DFT results

AgNbI₆ (space group P3̄1c)
functional: r2SCAN+rVV10
heat of formation: -0.44 eV atom⁻¹

Ce₂Co₅P₃ (space group P4mm)
functional: r2SCAN
heat of formation: -0.77 eV atom⁻¹

PdRu(SO4)3 (space group P-1)
functional: r2SCAN
heat of formation: -1.16 eV atom⁻¹

RbInSnCl₆ (space group Pna2₁)
functional: HSEsol
heat of formation: -1.39 eV atom⁻¹

Sr₂BiUTe₂ (space group C2/m)
functional: PBE
heat of formation: -1.02 eV atom⁻¹

Na₄Zr₅S₁₁ (space group P2/m)
functional: PBEsol
heat of formation: -1.52 eV atom⁻¹

LaPt5 (space group P6/mmm)
functional: r2SCAN
heat of formation: -0.83 eV atom⁻¹

GdOsSi₃ (space group I4mm)
functional: r2SCAN
heat of formation: -0.62 eV atom⁻¹

TlMnF₄ (space group C2/c)
functional: r2SCAN+U
heat of formation: -2.57 eV atom⁻¹

Co₂FeO₄ (space group I4₁/amd)
functional: r2SCAN+U
heat of formation: -1.37 eV atom⁻¹

TiMoAs2 (space group P21/m)
functional: r2SCAN
heat of formation: -0.65 eV atom⁻¹

Cs₃AuSn₄ (space group Pmmn)
functional: r2SCAN
heat of formation: -0.43 eV atom⁻¹

CoRh(BO3)2 (space group R-3), no spin
functional: r2SCAN+U
heat of formation: -1.87 eV atom⁻¹

CuTa3S6 (space group Cmc21), no spin
functional: PBE
heat of formation: -1.00 eV atom⁻¹

NdRe₂Si₂B (space group P4/mmm)
functional: r2SCAN
heat of formation: -0.53 eV atom⁻¹

LiCu₅Si₂ (space group R3̄m)
functional: r2SCAN
heat of formation: -0.11 eV atom⁻¹

CsVTe₂ (space group C2/m)
functional: r2SCAN+rVV10
heat of formation: -0.81 eV atom⁻¹

Er₂Mo₂C₃ (space group C2/m)
functional: r2SCAN
heat of formation: -0.49 eV atom⁻¹

ThIn (space group Cmcm)
functional: r2SCAN
heat of formation: -0.39 eV atom⁻¹

CsLiF2 (space group Cmcm)
functional: r2SCAN
heat of formation: -2.97 eV atom⁻¹

Ba3Fe4O9 (space group Cm)
functional: r2SCAN+U
heat of formation: -2.23 eV atom⁻¹

Nb2I6Cl (space group P-1)
functional: r2SCAN+D4
heat of formation: -0.72 eV atom⁻¹

Ti₂WB₂C₂ (space group P6̄m2)
functional: r2SCAN+rVV10
heat of formation: -0.74 eV atom⁻¹

AuTe₂Br (space group Cmcm)
functional: r2SCAN+rVV10
heat of formation: -0.18 eV atom⁻¹

TiNbZn (space group P6₃/mmc)
functional: r2SCAN
heat of formation: -0.12 eV atom⁻¹

BiCdO₂Cl (space group Amm2)
functional: r2SCAN+rVV10
heat of formation: -1.41 eV atom⁻¹

CaReO₃ (space group R3̄)
functional: r2SCAN
heat of formation: -2.19 eV atom⁻¹

Cr₂F₅ (space group Cmmm)
functional: r2SCAN+U
heat of formation: -2.83 eV atom⁻¹

LiNiO2 (space group I41/amd)
functional: r2SCAN+U
heat of formation: -1.50 eV atom⁻¹
measured: LiNiO2 (R-3m): formation enthalpy -593.2 kJ/mol (powder, 298 K, high-temperature oxide melt drop solution calorimetry)

Al₄P₂Se₃ (space group Cc)
functional: HSE06
heat of formation: -0.87 eV atom⁻¹

LiTaIrIn (space group F4̄3m)
functional: r2SCAN
heat of formation: -0.50 eV atom⁻¹

Hg2Si2O5 (space group C2)
functional: r2SCANh
heat of formation: -2.11 eV atom⁻¹